Calculated properties

(201)-oriented Cu2In2Pd5 surface [P42/mnm, #136] | r2SCAN | work function: 4.59 eV
BF7S [Cmc21, #36] | r2SCAN+rVV10 | formation energy: -2.37 eV per atom; vs observed: BF7S (phase not stated): formation enthalpy = -2025 kJ/mol, or -2.332 eV/atom (298 K)
Cl6InKTh [P-62c, #190] | r2SCAN+rVV10 | magnetic moment: 0.00 μB per atom
CuOTl [Pnma, #62] | r2SCAN+U | volume: 20.0 Å³ per atom
SnSe2 [R-3m], carriers: electrons | a thermal average over PBEsol's bands (fitted to HSE06's) | electrons' conductivity mass on HSE06's bands: 0.333 mₑ
Cu3K2O12Se4 [P-1, #2] | r2SCAN | density: 3.82 g/cm³ | energy above competing phases: 32 meV/atom | cohesive energy: 3.76 eV/atom
Bi2F4O [R-3m, #166] | r2SCAN+rVV10 | formation energy: -2.27 eV per atom
Cd2NaPrS4 [P-3m1, #164] | r2SCAN | volume: 25.3 Å³ per atom
Ba3Ca4Li [R-3m, #166] | r2SCAN | formation energy: 0.09 eV per atom
(110)-oriented Co2FeMn surface [Fm-3m, #225] | r2SCAN | surface energy: 2.58 J/m²
B2Fe2W [P4/mbm, #127], gap: HSE06 | Meep, on r2SCAN | mask's difference in best focus between two pitches: 5.5 nm | contrast of the mask's dense lines: 96.3 %
BrI [Cmcm, #63], ISPIN = 1 | HSE06+D3 | calculated band gap: 2.40 eV
Bi4In8Ga4O21 [Cm], (010) surface | PBEsol | surface energy: 0.97 J/m²
BiGeTe3 [Cmc21, #36], temperature: 900, bands: hse06, carriers: holes, doping: 19 | AMSET without the carriers' screening of phonons (r2SCAN's bands fitted to HSE06's, with spin-orbit coupling) | mobility of holes at 900 K by AMSET: 16 cm²/(V s) | mobility of holes at 900 K by AMSET along the second-best axis: 15 cm²/(V s) | share of polar phonons in the pure crystal's scattering of holes at 900 K: 92 % | rate at which polar phonons scatter holes in the pure crystal at 900 K: 168.4 per ps | mobility with 10¹⁹ holes per cm³ at 900 K by AMSET: 15 cm²/(V s) | conductivity with 10¹⁹ holes per cm³ at 900 K by AMSET: 42 S/cm
CSi [P63, #173] | HSE06 | volume: 10.4 Å³ per atom; vs observed: CSi (R3m): volume = 10.33 Å³/atom (diffraction)
rock-salt CdS | r2SCAN | energy above competing phases: 80 meV/atom
(111)-oriented Ba2HfNbO6 surface [Fm-3m, #225] | r2SCAN+rVV10 | work function: 3.49 eV
O4RhV [Cmcm, #63], temperature: 300, grain: 50 | Boltzmann equation in r2SCAN+U | mean lattice thermal conductivity at 300 K by the Boltzmann equation in r2SCAN+U: 34.14 W/(m K) | lattice thermal conductivity in its worst direction at 300 K by the Boltzmann equation in r2SCAN+U: 29.12 W/(m K) | ratio of the best direction's lattice thermal conductivity to the worst's at 300 K by the Boltzmann equation in r2SCAN+U: 1.48 | mean width of the phonons, as a share of their frequency, at 300 K by the Boltzmann equation in r2SCAN+U: 0.70 % | share of the lattice thermal conductivity that is tunnelling between modes at 300 K by the Boltzmann equation in r2SCAN+U: 0.54 % | mean lattice thermal conductivity in r2SCAN+U at 300 K in grains of 50 nm: 11.3 W/(m K)
tetragonal FTl [P4/nmm, #129] | rev-vdW-DF2 | volume: 23.2 Å³ per atom; vs observed: volume = 21.91 Å³/atom (diffraction)
B2La5N5Ni2 [I4/mmm, #139] | r2SCAN | shear modulus: 73 GPa | Young's modulus: 189 GPa
Al2BaO6V [Cmc21, #36] | r2SCAN+U (remark: the magnetic order is undecided) | largest atomic moment: 0.76 μB | magnetisation: 0.09 T | lead of parallel spins over the best other order: 0.0 meV per magnetic atom
Ca3S5Sc2 [P63/mmc, #194] | r2SCAN | width of the hyperbolic range of photon energy: 0.00 eV | chroma C*: 4 | lightness L*: 38 | redness a*: 4 | yellowness b*: -2 | least plasma energy over polarisations: 1.65 eV
La2Sc2O5 [Imma] | Boltzmann transport in two models of scattering (r2SCAN's bands fitted to HSE06's, with spin-orbit coupling) | two-signed Seebeck coefficient at 300 K: -22 μV/K
AlBe2PSe2 [Cmc21, #36] | HSE06 | volume: 18.2 Å³ per atom
DyNiAl2 [Cmcm] | r2SCAN+rVV10 | density: 6.56 g/cm³ | energy above competing phases: -31 meV/atom | states at Fermi level: 0.40 per eV per atom
CaIr3PtSn3Sb9 [R3] | r2SCAN+rVV10 | volume: 24.0 Å³ per atom
Al10MgN2O19 [C2/m, #12] | r2SCAN+rVV10 | magnetic moment: 0.00 μB per atom
LaSi16Sr7 [Cmmm, #65] | r2SCAN+rVV10, from the optical spectrum | plasma energy of the free electrons: 4.76 eV
Al3IrNb2 [P63/mmc, #194] | PBEsol | bulk modulus: 185 GPa
BiGaMg2O6 [R3, #146] | r2SCAN | calculated band gap: 1.84 eV
LaNaP4S12Sn2 [P1, #1] | r2SCAN | formation energy: -0.77 eV per atom
K2Cd2W2Te4Br3Cl3 [P3] | r2SCAN+rVV10 | density: 5.49 g/cm³ | cohesive energy: 3.44 eV/atom